DFT results

Q: What does mBJ give for hexagonal ordered Si$_{0.5}$Ge$_{0.5}$ [P$\bar{6}$m2]?
A: The calculated lowest direct bandgap is 1.173 eV.

Task: estimate the HSE result for cubic BaRaCaSeO$_{6}$ [F$\bar{4}$3m].
Answer: calculated lowest direct bandgap 4.067 eV

Q: What does HSE give for rhombohedral ZnGaAsS [R3m] (biaxially strained by +2.25% in the (0001) plane, cell otherwise fixed)?
A: The calculated lowest direct bandgap is 1.763 eV.

Q: What does r2SCANh give for rhombohedral ordered Mg$_{0.2}$Zn$_{0.8}$O [R3m]?
A: The calculated lowest direct bandgap is 2.349 eV.
Experiment gives Mg0.2Zn0.8O (alloy, Fm-3m) a smallest direct gap of 4.73 eV (film, abstract says band gap).

Task: estimate the GLLB-SC result for ZnSe (uniaxial strain ε = +1.5% along [110]).
Answer: calculated lowest direct bandgap 2.200 eV
In the lab, unstrained ZnSe (F-43m) shows a band gap of 2.7 eV (bulk).

Task: estimate the HISS result for orthorhombic Be$_{4}$MgSe$_{4}$Te [Imm2].
Answer: calculated lowest direct bandgap 2.763 eV and hole effective mass (harmonic mean over directions) 0.451 m_0

Q: What does TM give for orthorhombic ordered Al$_{0.6}$Ga$_{0.4}$As [Imm2]?
A: The calculated lowest direct bandgap is 1.504 eV.

Q: What does optB88-vdW give for monoclinic Cd$_{3}$Zn$_{2}$STe$_{4}$ [Cm]?
A: The calculated lowest direct bandgap is 0.488 eV.

Task: estimate the GGA-PBEsol result for rhombohedral AuSiAs [R3m] (+3% strain along the [11$\bar{2}$0] axis, no transverse cell relaxation).
Answer: calculated lowest direct bandgap 1.110 eV

Task: estimate the r²SCAN result for SrCaZnN2 [I4mm].
Answer: calculated lowest direct bandgap 1.149 eV

Task: estimate the DD-PBE0 result for 2H-SnS2 [P-3m1] (-3% uniaxial strain along [1-100], other dimensions held).
Answer: calculated lowest direct bandgap 2.714 eV
In the lab, unstrained SnS2 (P-3m1) shows a smallest direct gap of 2.88 eV (optical measurement).

Task: estimate the HSE result for orthorhombic Na$_{2}$PtS$_{2}$ [Cmc2$_{1}$].
Answer: calculated lowest direct bandgap 2.815 eV

Task: estimate the r²SCAN result for orthorhombic ZnHg$_{3}$S$_{3}$Te [Pmn2$_{1}$].
Answer: calculated lowest direct bandgap 0.251 eV

Task: estimate the HSE result for orthorhombic AgTlSe [Pnma] ((010) in-plane biaxial strain of -0.8%).
Answer: calculated lowest direct bandgap 1.198 eV, strain energy 0.447 meV per atom and average of the two in-plane principal stresses (tension taken as positive) -0.379 GPa

Q: What does GGA-PBEsol give for orthorhombic MgSb$_{2}$ [Pna2$_{1}$]?
A: The calculated lowest direct bandgap is 1.186 eV.

Task: estimate the LC-ωPBE result for Rb3OI [Pm-3m].
Answer: calculated lowest direct bandgap 6.880 eV

Task: estimate the M08-SO result for triclinic Au$_{2}$InGaSeTe$_{3}$ [P1] (under 6 GPa pressure).
Answer: calculated lowest direct bandgap 2.645 eV

Q: What does SOGGA11-X give for MgSiO3 [R3c]?
A: The calculated lowest direct bandgap is 9.978 eV.
Experimentally, MgSiO3 (enstatite, Pbca) has a band gap of 8.8 eV (300 K, normal-incidence specular reflectance).

Q: What does sX-LDA give for monoclinic CdHgZn$_{2}$S$_{4}$ [Cm] (+1.5% strain along the [010] axis, no transverse cell relaxation)?
A: The calculated lowest direct bandgap is 1.719 eV.

Q: What does HSE give for SrMgAgBi [F-43m] (remark: doubtful)?
A: The calculated lowest direct bandgap is 0.575 eV.

Q: What does HISS give for trigonal SiS$_{2}$ [P3$_{2}$21]?
A: The calculated lowest direct bandgap is 4.226 eV.

Q: What does HISS+SOC give for orthorhombic In$_{3}$GaP$_{3}$As [Amm2]?
A: The calculated lowest direct bandgap is 1.604 eV.

Q: What does LDA give for orthorhombic In$_{3}$AlP$_{3}$As [Amm2] (biaxially strained by +2.4% in the (010) plane, cell otherwise fixed)?
A: The calculated lowest direct bandgap is 0.291 eV.

Q: What does LDA give for hexagonal ordered Ge$_{0.5}$Si$_{0.5}$C [P$\bar{6}$m2] (under 1.5 GPa pressure)?
A: The calculated lowest direct bandgap is 1.482 eV.

Task: estimate the HSE result for monoclinic BeZn$_{4}$Se$_{2}$Te$_{3}$ [Cm] (under 1 GPa pressure).
Answer: calculated lowest direct bandgap 2.174 eV

Q: What does r²SCAN give for α-SnS ((010) in-plane biaxial strain of -2.4%)?
A: The calculated lowest direct bandgap is 1.316 eV.
As measured, unstrained SnS (orthorhombic puckered-layer (Pmcn), Pnma) has a smallest direct gap of 1.28 eV (300 K, polarized reflection/transmission).

Q: What does HSE give for monoclinic ZnY$_{4}$Se$_{7}$ [Cm]?
A: The calculated lowest direct bandgap is 1.895 eV.

Task: estimate the r²SCAN result for tetragonal ordered In$_{0.5}$Ga$_{0.5}$Sb [P$\bar{4}$m2] (applied [110]–[001] shear of +1.8%) (remark: doubtful: the gap is so narrow that the bands may be crossed or inverted).
Answer: calculated lowest direct bandgap 0.053 eV
As measured, unstrained In0.5Ga0.5Sb (alloy, F-43m) has a band gap of 0.34 eV.

Task: estimate the HSE result for ZrMo2O8 [Pmn21] (+2% uniaxial strain along [001], other dimensions held).
Answer: calculated lowest direct bandgap 4.819 eV

Task: estimate the HSE result for rhombohedral SrIn$_{2}$PbCl$_{6}$ [R3].
Answer: calculated lowest direct bandgap 4.135 eV

Task: estimate the RS-DDH result for trigonal CsLuSe$_{2}$ [P$\bar{3}$m1].
Answer: calculated lowest direct bandgap 3.072 eV

Q: What does r2SCAN0 give for trigonal CsAgSnCl$_{6}$ [P312]?
A: The calculated lowest direct bandgap is 4.375 eV.